First-principles data

* Zr$_2$Pd$_2$AlSb (I$\bar{4}$2d), (110) surface plane, 11.0-Å-thick slab: mTASK electron affinity (EA) 3.3 eV
* ordered GaAs$_{0.4}$Sb$_{0.6}$ (I$\bar{4}$m2), (100) surface plane, 4.2-Å-thick slab: r²SCAN+rVV10 theoretical lowest direct bandgap 0.955 eV
* Sc$_4$Cr$_2$MnReC$_2$Si$_4$ (P1): SevenNet-l3i5 (machine-learned potential) E$_{form}$ -0.6 eV atom⁻¹
* Y$_3$ZnGa$_3$Ge$_2$ (P$\bar{6}$2m), (10$\bar{1}$0) surface plane, 12.2-Å-thick slab: r²SCAN+SOC (remark: doubtful: it includes the strain energy of another functional's geometry) γ$_{surf}$ 1.0 J m⁻²
* SiO2 (Ibam), Re substituting for Si (site 1 of 2), 1 in 12: HSE theoretical width of the largest electronic gap close to E$_F$ 3.041 eV, theoretical energy separation between the highest filled and lowest empty states 2.714 eV, total spin moment m$_s$ of the cell 1 μ_B [observed: undoped SiO2 (hexagonal, P3121): band gap = 8.9 eV (direct)]
* InGa4Sb5 (I-4): HSE lattice parameter a 9.831 Å, unit cell dimension c 6.223 Å, crystallographic density D$_x$ 5.536 g/cm³, average nearest-neighbor distance 2.677 Å, minimum nearest-neighbour distance 2.660 Å
* θ-TaN: LAK cell volume per atom 11 Å³ per atom [observed: volume = 10.78 Å³/atom (diffraction)]
* YCu$_3$Se$_3$ (R$\bar{3}$), Ni$_{Cu}$ defect, substitution level 1/12: r²SCAN total spin moment m$_s$ of the cell 1 μ_B, largest single-site spin moment (m$_{max}$) 0.861 μ_B
* V2Mo13 (P-1), (100) surface, 10.2 Å film: HSE work function Φ 3.9 eV
* YAl$_2$In$_3$Te$_6$ (C2/m): PET-OMAD-S (machine-learned potential) cell volume per atom 29 Å³ per atom
* LaNiRuGe$_2$ (I$\bar{4}$m2), (100) surface plane, 6.1-Å-thick slab: r²SCAN+rVV10 work function Φ 3.8 eV
* In2S3 (Fddd), (010) surface, 10.7 Å film: mBEEF electron affinity (EA) 5.0 eV
* YB4 (P4/mbm), (101) surface, 3.5 Å film: HSE theoretical energy gap 0.0 eV [observed: bulk YB4 (tetragonal, P4/mbm): band gap = 0 eV (a metal, no gap)]
* Ca$_3$HfZr$_2$N$_6$ (C2/m): vdW-DF3-opt2 theoretical energy gap 0.5 eV
* ordered ZnSe$_{0.5}$Te$_{0.5}$ (Cm): Stillinger-Weber (force field) G$_{VRH}$ 31.48 GPa, polycrystalline Young's modulus (Hill) 82.75 GPa, Voigt-Reuss-Hill Poisson ratio ν$_{VRH}$ 0.314, speed of sound (longitudinal, polycrystalline) 4.609 km s⁻¹, transverse wave speed c$_T$ in a polycrystalline solid 2.399 km s⁻¹, Debye temperature from elastic constants 271.2 K
* CaIrSn (P$\bar{6}$2m), (10$\bar{1}$0) surface plane, 18.6-Å-thick slab: r²SCAN average DOS within approximately ±0.2 eV of the Fermi level 0.423 states/eV per atom
* Ca2SnS4 (Pbam), (100) surface, 14.1 Å film: GGA-PBEsol γ$_{surf}$ 0.9 J m⁻²
* wurtzite-stannite Cu2HgGeS4 (Pmn21), Sn substituting for Ge, 1 in 4: HSE (remark: doubtful: it includes the strain energy of another functional's geometry) substitutional energy 0.1 eV
* Fe2Rh2Pt5 (Fmmm), (001) surface, 11.5 Å film: r²SCAN average nearest-neighbor distance 2.648 Å, slab thickness d between the centres of the outermost atoms 9.700 Å, minimum nearest-neighbour distance 2.620 Å
* USeTe (Pnma), (110) surface plane, 3.7-Å-thick slab: GGA-PBEsol γ$_{surf}$ 0.6 J m⁻²
* ordered HfSnS$_{2.5}$Te$_{1.5}$ (Cm), V$_{Te}^{0}$ defect (4-fold site), 36-atom cell, chemical potentials of the pure elements: MACE-MPA-0 (machine-learned potential) defect formation energy 0.4 eV
* TiWAs$_2$ (Pmc2$_1$): MGGAC theoretical energy gap 0.0 eV
* Zr4N3 (P-1), P substituting for N (site 1 of 2), 1 in 12: HSE substitutional energy 2.3 eV
* Na$_4$TlI$_5$ (Immm), (001) surface plane, 11.5-Å-thick slab: HSEsol ionization potential (IP) 5.6 eV
* Y$_2$BiTe (R$\bar{3}$m), (11$\bar{2}$0) surface plane, 6.6-Å-thick slab: GGA-PBEsol γ$_{surf}$ 1.0 J m⁻²
* GdVO$_3$ (Pnma), (001) surface plane, 10.5-Å-thick slab: HSE (remark: not the ground state) magnetic moment per atom 1.8 μB/atom
* Cu2O (Cmcm): r²SCAN E$_{form}$ -0.4 eV atom⁻¹ [observed: Cu2O (cubic, Pn-3m): formation enthalpy = -166.7 kJ/mol (298 K)]
* Tl2PdBr4 (P4/mmm): HSE (remark: doubtful) theoretical width of the largest electronic gap close to E$_F$ 1.948 eV
* Mg$_3$Sn$_5$O$_8$ (Pm), V$_{Sn}^{0}$ defect (site 3 of 5), 32-atom cell, chemical potentials of the pure elements: rVV10 defect formation energy 2.2 eV
* YCo$_4$Sn$_6$ (I$\bar{4}$2m): r²SCAN elastic modulus C$_{33}$ 215.7 GPa, elastic modulus C$_{44}$ 61.36 GPa, Voigt-Reuss-Hill Poisson ratio ν$_{VRH}$ 0.286, speed of sound (longitudinal, polycrystalline) 4.735 km s⁻¹, transverse wave speed c$_T$ in a polycrystalline solid 2.594 km s⁻¹, Debye temperature from elastic constants 323.9 K
* alpha-PbO (P4/nmm), Cd substituting for Pb, 1 in 16: HSE (remark: doubtful: it includes the strain energy of another functional's geometry) substitutional energy 0.9 eV
* La$_2$Rh$_2$In (P4/mbm), Y$_{La}$ defect, substitution level 1/12: r²SCAN lattice parameter a 7.683 Å, unit cell dimension c 3.933 Å, average bond length at the dopant site (6 nearest neighbors) 2.978 Å, relative change in mean atomic volume -0.829 %